{"compound": "monoclinic PdNi5Al6", "space_group": "C2/m", "method": "GGA-PBEsol", "calculated E_gap [eV]": 0.0}
{"compound": "rhombohedral MoCo", "space_group": "R-3m", "system": "(0001)-plane biaxial strain: +0.75%", "method": "GGA-PBE", "calculated E_gap [eV]": 0.0}
{"compound": "trigonal Sc2Ge2Te5", "space_group": "P-3m1", "method": "HSE", "calculated E_gap [eV]": 1.0}
{"compound": "rhombohedral BiSb3Te6", "space_group": "R3m", "system": "(0001)-plane biaxial strain: -1.5%", "experiment": "unstrained BiSb3Te6 (alloy, R-3m): band gap = 0.17 eV (FTIR absorption edge)", "method": "LDA", "calculated E_gap [eV]": 0.0}
{"compound": "rhombohedral BiAlO3", "space_group": "R3m", "system": "under 5 GPa pressure", "method": "GGA-PBE", "calculated E_gap [eV]": 2.1}
{"compound": "rhombohedral GeSi4", "space_group": "R3m", "system": "uniaxial strain ∥ [11-20]: -1.5%", "experiment": "Si0.8Ge0.2 (alloy, amorphous): optical gap = 1.62 eV (film, hydrogenated (a-Si1-xGex:H), glow discharge)", "method": "GGA-PBE", "calculated E_gap [eV]": 0.5}
{"compound": "YSc2InN4", "space_group": "I4/mmm", "method": "HSE", "calculated E_gap [eV]": 1.6}
{"compound": "tetragonal NaBiSn2O6", "space_group": "P4mm", "method": "GLLB-SC", "calculated E_gap [eV]": 3.5}
{"compound": "rutile TiO2", "space_group": "P42/mnm", "system": "+1.5% uniaxial strain along [110]", "experiment": "unstrained TiO2 (rutile, P42/mnm): band gap = 3.0 eV (bulk)", "method": "HSE", "calculated E_gap [eV]": 3.3}
{"compound": "WS2", "space_group": "P63/mmc", "system": "on the lattice of WSe2", "experiment": "unstrained WS2 (P63/mmc): band gap = 1.35 eV (indirect)", "method": "LDA", "calculated E_gap [eV]": 0.6}
{"compound": "cubic InCuPtSn", "space_group": "F-43m", "method": "GGA-PBE", "calculated E_gap [eV]": 0.0}
{"compound": "rhombohedral ScInN2", "space_group": "R-3m", "method": "WC", "calculated E_gap [eV]": 1.8}
{"compound": "tetragonal lutetium sesquioxide (Lu2O3)", "space_group": "P-4m2", "system": "fixed Gd2O3 cell", "experiment": "unstrained Lu2O3 (Ia-3): band gap = 5.5 eV", "method": "HSE", "calculated E_gap [eV]": 2.7}
{"compound": "monoclinic Ga5AlP3As3", "space_group": "Pm", "system": "(010)-plane biaxial strain: +3.6%", "method": "GLLB-SC", "calculated E_gap [eV]": 0.9}
{"compound": "monoclinic GaYN2", "space_group": "Cm", "method": "GW (G₀W₀@PBE)", "calculated E_gap [eV]": 2.3}
{"compound": "Pd8PI", "space_group": "P-4", "system": "+2% uniaxial strain along [110], other dimensions held", "method": "GGA-PBEsol", "calculated E_gap [eV]": 0.0}